DFT results

Task: estimate the r2SCAN+rVV10 result for tetragonal Ag1 Sc1 Te2 (P-42_1m) (remark: without LO-TO splitting).
Answer: highest Γ-point phonon frequency 201 cm^-1

Q: What does r2SCAN give for Li3AuS2 (Ibam) (remark: without LO-TO splitting)?
A: The highest Γ-point phonon frequency is 406 cm^-1.

Task: estimate the r2SCAN+rVV10 result for Ba2Ca2SbAsO (I4mm) (remark: without LO-TO splitting).
Answer: highest Γ-point phonon frequency 302 cm^-1

Task: estimate the r2SCAN+rVV10 result for Ba4SrS5 (Immm) (remark: without LO-TO splitting).
Answer: highest Γ-point phonon frequency 247 cm^-1

Q: What does r2SCAN give for hexagonal In1 Pt2 Y1 (P6_3/mmc) (remark: without LO-TO splitting)?
A: The highest Γ-point phonon frequency is 177 cm^-1.

Task: estimate the r2SCAN+rVV10 result for rhombohedral Cd4 Se1 Te3 (R3m) (remark: without LO-TO splitting).
Answer: highest Γ-point phonon frequency 186 cm^-1

Q: What does r2SCAN give for SrCu4TiO(PO4)4 (P4212) (remark: without LO-TO splitting)?
A: The highest Γ-point phonon frequency is 1161 cm^-1.

Task: estimate the r2SCAN+rVV10 result for monoclinic europium(II) iodide (remark: without LO-TO splitting).
Answer: highest Γ-point phonon frequency 118 cm^-1

When ZrTiO4 (zirconium titanate, Zr/Ti disordered, Pbcn) is measured, the highest zone-centre phonon is 790 cm⁻¹ (powder, Raman spectroscopy).
Task: estimate the r2SCAN result for orthorhombic ZrTiO4 (zirconium titanate) (P2_12_12) (remark: without LO-TO splitting).
Answer: highest Γ-point phonon frequency 791 cm^-1

Task: estimate the r2SCAN+U result for orthorhombic Cr1 F5 Rb2 (Pnma) (remark: without LO-TO splitting).
Answer: highest Γ-point phonon frequency 596 cm^-1

Task: estimate the r2SCAN+rVV10 result for tetragonal N2 Sr6 Te3 (I4/mmm) (remark: without LO-TO splitting).
Answer: highest Γ-point phonon frequency 470 cm^-1

Q: What does r2SCAN+rVV10 give for monoclinic Cu2 Se1 Sn1 Te3 Zn1 (Cm) (remark: without LO-TO splitting)?
A: The highest Γ-point phonon frequency is 208 cm^-1.

Task: estimate the r2SCAN result for tetragonal Co4 Ni1 (I4/m) (remark: without LO-TO splitting).
Answer: highest Γ-point phonon frequency 260 cm^-1

In experiments on ZnV2O6 (C2/m), the highest zone-centre phonon is 914 cm⁻¹ (powder, Raman).
Q: What does r2SCAN give for columbite-type zinc metavanadate (remark: without LO-TO splitting)?
A: The highest Γ-point phonon frequency is 930 cm^-1.

Task: estimate the r2SCAN+U result for tetragonal Co1 Mg30 Ni1 O32 (P4/mmm) (remark: without LO-TO splitting).
Answer: highest Γ-point phonon frequency 631 cm^-1

Q: What does r2SCAN+U give for MnSb2O6Se (C2/c) (remark: has imaginary modes; without LO-TO splitting)?
A: The highest Γ-point phonon frequency is 786 cm^-1.

Q: What does r2SCAN give for BiGaTeO6 (P312) (remark: without LO-TO splitting)?
A: The highest Γ-point phonon frequency is 705 cm^-1.

Q: What does r2SCAN give for cubic Mg1 Rh2 Se4 (Fd-3m) (remark: without LO-TO splitting)?
A: The highest Γ-point phonon frequency is 293 cm^-1.

Task: estimate the r2SCAN result for monoclinic K1 O2 Sb1 (C2/c) (remark: without LO-TO splitting).
Answer: highest Γ-point phonon frequency 613 cm^-1

Task: estimate the r2SCAN+U result for tetragonal Ba1 Fe2 Nd1 O5 (P4/mmm) (remark: has imaginary modes; without LO-TO splitting).
Answer: highest Γ-point phonon frequency 500 cm^-1

Task: estimate the PBEsol+U result for trigonal O6 Rh2 Sr1 (P-31m) (remark: without LO-TO splitting).
Answer: highest Γ-point phonon frequency 636 cm^-1

Q: What does r2SCAN give for SrAg6O4 (Pnna) (remark: without LO-TO splitting)?
A: The highest Γ-point phonon frequency is 536 cm^-1.

Task: estimate the r2SCAN+rVV10 result for monoclinic Bi1 F3 N2 (P2_1/m) (remark: without LO-TO splitting).
Answer: highest Γ-point phonon frequency 2406 cm^-1

Q: What does r2SCAN give for tetragonal In1 P1 S4 (I-4) (remark: without LO-TO splitting)?
A: The highest Γ-point phonon frequency is 547 cm^-1.

Task: estimate the r2SCAN result for Sr5Nb4O15 (P-3c1) (remark: without LO-TO splitting).
Answer: highest Γ-point phonon frequency 850 cm^-1

Q: What does r2SCAN+U give for tetragonal HoCrO4 (holmium chromate) (I4_122) (remark: without LO-TO splitting)?
A: The highest Γ-point phonon frequency is 902 cm^-1.

Task: estimate the r2SCAN result for beta-molybdenum monoboride (Cmcm) (remark: without LO-TO splitting).
Answer: highest Γ-point phonon frequency 695 cm^-1

Q: What does r2SCAN give for ilmenite-type LiTaO3 (R-3) (remark: without LO-TO splitting)?
A: The highest Γ-point phonon frequency is 793 cm^-1.

Task: estimate the r2SCAN result for NaEuCu2F8 (I422) (remark: without LO-TO splitting).
Answer: highest Γ-point phonon frequency 498 cm^-1

Task: estimate the r2SCAN result for tetragonal Al2 S8 Zn5 (I-4m2) (remark: without LO-TO splitting).
Answer: highest Γ-point phonon frequency 486 cm^-1

Q: What does r2SCAN+U give for Ag3Fe(AsO4)2 (C2/m) (remark: has imaginary modes; without LO-TO splitting)?
A: The highest Γ-point phonon frequency is 842 cm^-1.

Q: What does r2SCAN+rVV10 give for monoclinic NbOI3 (niobium oxytriiodide) (C2) (remark: without LO-TO splitting)?
A: The highest Γ-point phonon frequency is 576 cm^-1.